Calculated properties

Calculations on F (space group I4/m) with B1WC yield a computed smallest valence-to-conduction band gap at the same k-point of 5.965 eV.
With r2SCAN, we obtain for Hf2Pt3 (space group Cmcm) (cell parameters taken from Ti2Pt3) a mean nearest-neighbour distance of 2.670 angstrom and a mean bond length between the Hf site and its 12 nearest neighbours of 2.838 angstrom.
Calculations on CsAgS3 (space group C2/c) ((001) biaxial strain, ε_∥ = +2%, ε_⊥ = 0) with r2SCAN yield an electron effective mass m* of 0.57 m0.
With PBEsol, we obtain for Sc3Te2Se2 (space group C2/m) (remark: without LO-TO splitting) a maximum zone-center phonon frequency (no LO-TO splitting) of 260 cm^-1.
With r2SCAN, we obtain for MoRuIrO6 (space group P-3m1) (P-3m1 chemical order, 0% hetero-pairs) an average DOS within approximately ±0.4 eV of the Fermi level of 0.262 states/eV per atom, a near-E_F spin polarization of -6.61 %, a maximum local spin moment of 1.781 μB and a ΔE vs. P3m1 order of -1.806 meV/atom.
With SevenNet-l3i5+D3(BJ) (machine-learned potential), we obtain for CO2-III (space group Cmce) (at 6 GPa) an average volume per atom of 9.5 Å3/atom. In the lab, CO2 (Pa-3) at ambient pressure shows a volume of 14.82 Å³/atom (150 K, diffraction).
With PET-OMat-S (machine-learned potential), we obtain for TiRuCo2Si5 (space group P3m1) (remark: without LO-TO splitting) a maximum zone-center phonon frequency (no LO-TO splitting) of 367 cm^-1.
With r2SCAN, we obtain for CaAu4As2 (space group R-3m) a formation energy of -0.32 eV/atom.
Calculations on CrNi6Sn (space group P4/mmm) (+1% uniaxial strain along [001]) with PBEsol yield a net magnetic moment μ of 0.23 μB per atom.
With GW (G0W0 from HSE06), we obtain for ZnAl2SnN4 (space group Pm) (Pm chemical order, 46% hetero-pairs) a computed band gap E_g of 2.60 eV.
Calculations on TiWCo2Si4 (space group P2/m) with r2SCAN yield a formation energy of -0.26 eV/atom.
With r2SCAN, we obtain for SnGe4S3Te2 (space group R3m) (+0.8% biaxial strain in the (0001) plane) a computed band gap E_g of 0.58 eV.
Calculations on ScOF (space group Pmmn) with GLLB-SC (remark: doubtful) yield a m_h* (harmonic average over directions) of 1.642 m0.
Calculations on Co5Ni7 (space group Cmmm) with PBEsol+DMFT yield a largest lasting magnetic moment of any d shell in the paramagnetic regime of 1.195 μB, a maximum instantaneous local moment of a d shell of 1.725 μB and a quasiparticle mass renormalisation of 2.538.
With r2SCAN, we obtain for HfTiAl (space group P63/mmc) an average DOS within approximately ±0.2 eV of the Fermi level of 0.970 states/eV per atom, a polycrystalline shear modulus in the Voigt-Reuss-Hill approximation of 61.92 GPa, a VRH Young's modulus of 158.4 GPa, a C11 of 205.5 GPa, a C12 of 116.9 GPa and a C13 of 43.63 GPa.
Calculations on CaTi2In4 (space group I4/mmm) with LDA yield an average DOS within approximately ±0.2 eV of the Fermi level of 0.867 states/eV per atom.
Calculations on RbKNaAs (space group P6_3mc) with vdW-DF2 (remark: doubtful: it includes the strain energy of another functional's geometry) yield a formation energy of -0.47 eV/atom.
Calculations on Ba2VO3 (space group C2/m) with PBEsol yield a compression modulus of 106 GPa.
Calculations on ordered In0.2Al0.8P0.8Sb0.2 (space group R3m) with r2SCAN yield an average volume per atom of 23.1 Å3/atom.
With SCAN, we obtain for AlSiO3 (space group P-31m) (-2% uniaxial strain along [1-100]) an electron effective mass m* of 2.41 m0.
With HSE06, we obtain for Cd2InVAs4 (space group I-4) (ε_biax = +0.75% in the (001) plane) (remark: doubtful: the k-points may have missed a band edge, or a crossing of bands) a computed band gap E_g of 0.57 eV.
Calculations on K2CaPbI6 (space group Fm-3m) (on the lattice of K2CaPbBr6) with PBEsol yield a m_h* (harmonic average over directions) of 0.784 m0 and a median optical transition energy of 5.672 eV.
With HSE12s, we obtain for breathing pyrochlore CuInCr4Se8 (UUDD spin arrangement) a computed band gap E_g of 1.07 eV.
Calculations on ordered Hf0.5Zr0.5Fe2 (space group F-43m) with PBEsol yield a cell length a of 6.893 angstrom, a density of 9.999 g/cc, a mean nearest-neighbour distance of 2.574 angstrom, a minimum distance from Hf to its nearest neighbors of 2.857 angstrom and a longest Hf bond length in the first coordination shell of 2.985 angstrom.